{"compound": "InO8ScW2", "space_group": "P-3m1, #164", "system": "P = 8 GPa", "method": "MACE-MPA-0 (machine-learned potential)", "mean atomic volume [Å^3/atom]": 16}
{"compound": "MnOs2Al3", "space_group": "Cmmm", "method": "HISS", "mean atomic volume [Å^3/atom]": 14}
{"compound": "PdS4Se2Ta2", "space_group": "C2/m, #12", "method": "rVV10", "mean atomic volume [Å^3/atom]": 21}
{"compound": "CsYHgSe3", "space_group": "Cmcm", "measured": "volume 30.65 Å³/atom (153 K, diffraction)", "method": "PET-OMAD-S (machine-learned potential)", "mean atomic volume [Å^3/atom]": 30}
{"compound": "Rb2SeCl6", "space_group": "Fm-3m", "measured": "volume 27.59 Å³/atom (diffraction)", "method": "r2SCAN", "mean atomic volume [Å^3/atom]": 28}
{"compound": "GeSiCSn", "space_group": "Cc", "system": "at 2.5 GPa", "method": "HSE06", "mean atomic volume [Å^3/atom]": 17}
{"compound": "BaCaZn2Cd2", "space_group": "P-3m1", "method": "HSE06", "mean atomic volume [Å^3/atom]": 28}
{"compound": "La4Sc", "space_group": "R-3m, #166", "system": "P = 0.5 GPa", "method": "PET-MAD-S 1.6 (machine-learned potential)", "mean atomic volume [Å^3/atom]": 33}
{"compound": "GaRh2Ti", "space_group": "I4/mmm, #139", "method": "HISS", "mean atomic volume [Å^3/atom]": 14}
{"compound": "Na3SeO4F", "space_group": "P-43m", "method": "WC", "mean atomic volume [Å^3/atom]": 14}
{"compound": "Cu2Mo", "space_group": "C2/c, #15", "method": "SOGGA", "mean atomic volume [Å^3/atom]": 13}
{"compound": "CoNiSi2", "space_group": "P4mm", "method": "SevenNet-l3i5 (machine-learned potential)", "mean atomic volume [Å^3/atom]": 11}
{"compound": "ordered Cs0.5Rb1.5KAs", "space_group": "P3m1, #156", "system": "P = 1 GPa", "method": "PET-OMAD-S (machine-learned potential)", "mean atomic volume [Å^3/atom]": 38}
{"compound": "BIn3N3P", "space_group": "P3m1, #156", "method": "AM05", "mean atomic volume [Å^3/atom]": 15}
{"compound": "IrLiS2", "space_group": "P3m1, #156", "method": "HSE06", "mean atomic volume [Å^3/atom]": 17}
{"compound": "Ca2CdO3", "space_group": "Immm", "method": "MACE-MPA-0 (machine-learned potential)", "mean atomic volume [Å^3/atom]": 15}
{"compound": "BiO4V", "space_group": "C2, #5", "measured": "BiO4V (Pbcn): volume 13.44 Å³/atom (diffraction)", "method": "r2SCAN", "mean atomic volume [Å^3/atom]": 15}
{"compound": "BaIn2", "space_group": "Imma", "system": "-1.5% biaxial strain in the (001) plane", "method": "r2SCAN", "mean atomic volume [Å^3/atom]": 32}
{"compound": "Ge2Y", "space_group": "P6/mmm, #191", "method": "LDA", "mean atomic volume [Å^3/atom]": 20}
{"compound": "InSb2Sn", "space_group": "Cmmm, #65", "method": "PBEsol", "mean atomic volume [Å^3/atom]": 28}
{"compound": "ordered In0.75Ga0.25P0.75Sb0.25", "space_group": "R3m, #160", "system": "-1.5% strain applied along the [1-100] axis", "method": "HSE06", "mean atomic volume [Å^3/atom]": 26}
{"compound": "Zr3IrCuNiAl3", "space_group": "P-6", "method": "PBEsol", "mean atomic volume [Å^3/atom]": 16}
{"compound": "AlGeNi5", "space_group": "P4/mmm, #123", "method": "PET-OMat-S (machine-learned potential)", "mean atomic volume [Å^3/atom]": 12}
{"compound": "AuMoTi2", "space_group": "Fm-3m, #225", "method": "EAM (force field)", "mean atomic volume [Å^3/atom]": 18}
{"compound": "V4Pd", "space_group": "I4/mmm", "method": "OFR2", "mean atomic volume [Å^3/atom]": 13}
{"compound": "As2In4NP", "space_group": "P3m1, #156", "system": "under biaxial strain of +3% in the (10-10) plane", "method": "SevenNet-0 (machine-learned potential)", "mean atomic volume [Å^3/atom]": 26}
{"compound": "BiO4P", "space_group": "Cmcm, #63", "measured": "BiO4P (P21/m): volume 13.44 Å³/atom (diffraction)", "method": "PBEsol", "mean atomic volume [Å^3/atom]": 13}
{"compound": "C3F3La2O9Y", "space_group": "Amm2, #38", "method": "r²SCAN+D3(BJ)-ATM", "mean atomic volume [Å^3/atom]": 12}
{"compound": "CoMg2Sn", "space_group": "P63/mmc, #194", "method": "HSE06", "mean atomic volume [Å^3/atom]": 18}
{"compound": "tetragonal S2Si", "space_group": "I-42d, #122", "system": "+2.25% strain applied along the [110] axis", "measured": "unstrained S2Si (I-42d): volume 21.34 Å³/atom (diffraction)", "method": "PET-OMat-S (machine-learned potential)", "mean atomic volume [Å^3/atom]": 24}
{"compound": "MgO", "space_group": "Fm-3m", "system": "+1% uniaxial strain along [111]", "measured": "unstrained MgO (Fm-3m): volume 9.34 Å³/atom (296 K, diffraction)", "method": "HSE06", "mean atomic volume [Å^3/atom]": 9}
{"compound": "ordered Ge0.5Sn0.5O2", "space_group": "Cmmm, #65", "method": "PBEsol", "mean atomic volume [Å^3/atom]": 11}